Simulation summary

- CuSn6Sb2 (space group P-62m, no. 189): PBEsol formation energy per atom 0.04 eV/atom
- CrBiTe2 (space group R-3m, no. 166), at 1.5 GPa: HSE06 net spin moment 0.00 μB per atom
- ε-dititanium nitride (space group P42/mnm, no. 136): OFR2 average volume per atom 12.2 Å³/atom; vs experimental value: volume = 12.37 Å³/atom (diffraction)
- MoAu5 (space group P2/m), +1.6% biaxial strain in the (001) plane: r2SCAN net spin moment 0.00 μB per atom
- Zr2Pt2Se5Te3 (space group Pm, no. 6), +1.6% uniaxial strain along [100], other dimensions held: r²SCAN+rVV10 mean nearest-neighbor separation 2.610 Å, min. Se–1NN distance 2.540 Å, longest Se–X distance (X = first-shell neighbor) 2.833 Å
- TaCoGe (space group P42/mmc, no. 131): HLE17 near-Fermi-level density of states (DOS, window half-width ≈ 0.4 eV) 0.786 states/eV per atom
- AuAlGeSe4 (space group I-4, no. 82): HSEsol average volume per atom 23.9 Å³/atom
- Sc2TiVO6 (space group R3, no. 146): vdW-DF-cx+U (remark: not the ground state) maximum atom-resolved spin moment 2.553 Bohr magnetons
- InCdTiCl6 (space group P312, no. 149): r2SCAN incompressibility 19 GPa
- RbMgNaTe2 (space group I-4m2): PBEsol lowest Γ-point phonon frequency excluding acoustic modes (imaginary reported as negative) 41.35 1/cm, mean electronic dielectric constant ε_∞ 5.071, directionally averaged long-wavelength refractive index 2.252
- ordered In0.75Al0.25P (space group R-3m, no. 166): OFR2 (remark: doubtful) near-Fermi-level density of states (DOS, window half-width ≈ 0.2 eV) 0.478 states/eV per atom
- Al2Cu (space group P-3m1, no. 164): r2SCAN near-Fermi-level density of states (DOS, window half-width ≈ 0.2 eV) 0.296 states/eV per atom
- Sc4FeCo (space group P4/mmm, no. 123): PBEsol+DMFT highest long-lived on-site d-electron moment in the paramagnetic (PM) phase 0.402 Bohr magnetons, maximum equal-time d-shell moment 1.642 Bohr magnetons, m*/m_band 1.329
- Sn3Se2Te (space group P-3m1, no. 164), started as P3m1: SOGGA (remark: doubtful: it includes the strain energy of another functional's geometry) formation energy per atom -0.39 eV/atom
- TcPt3O6 (space group Cmmm, no. 65), -1.5% biaxial strain in the (010) plane: PET-MAD-S 1.6 (machine-learned potential) (remark: doubtful: it relaxed to a cell whose proportions differ from the given one's by over 8%) energy relative to the unstrained structure 5.699 meV/atom, mean in-plane stress (negative in compression) -5.293 GPa
- Zr3Ni3Al2Ga (space group Amm2, no. 38): PBEsol reflectance R at λ = 589 nm 59.01 %, real refractive index (589 nm) 3.694, 589 nm extinction coefficient 3.743, real refractive index (193 nm) 1.434, 193 nm extinction coefficient 2.042
- TaWMo4CoIr (space group Pmm2): MACE-MPA-0 (machine-learned potential) Hill-averaged shear modulus G_H 84.44 GPa, polycrystalline Young's modulus (Hill) 228.9 GPa, ν_H 0.355, aggregate compressional wave velocity V_P 5.268 km/s, speed of sound (shear waves, polycrystal) 2.495 km/s, Debye temperature (elastic) 336.7 K
- RuPd3Ge4 (space group Pm), +1% biaxial strain in the (001) plane: PBEsol average volume per atom 15.5 Å³/atom
- TiZr2N (space group Immm, no. 71): RPA@r²SCAN formation energy per atom -0.97 eV/atom
- Sr2CaBr6 (space group C2/m, no. 12): HSE06+BSE binding energy of the lowest Q = 0 exciton 0.688 eV, BSE refractive index at 589 nm 1.924
- VMn (space group Imma, no. 74): SCAN near-Fermi-level density of states (DOS, window half-width ≈ 0.2 eV) 0.617 states/eV per atom, average electron speed at the Fermi level 4.606 10⁵ m/s
- C3HClTe3 (space group P21/c, no. 14), at 6 GPa: DSH theoretical E_g 1.05 eV
- Hf3TaS2Te5Se (space group Pm, no. 6), -1.5% biaxial strain in the (010) plane: r²SCAN+D3(BJ) average volume per atom 26.6 Å³/atom
- Ni12AlAgCu2 (space group P-1, no. 2), +3% biaxial strain in the (010) plane, other dimensions held: EAM (force field) energy relative to the unstrained structure 16.92 meV/atom, mean in-plane stress (negative in compression) 6.819 GPa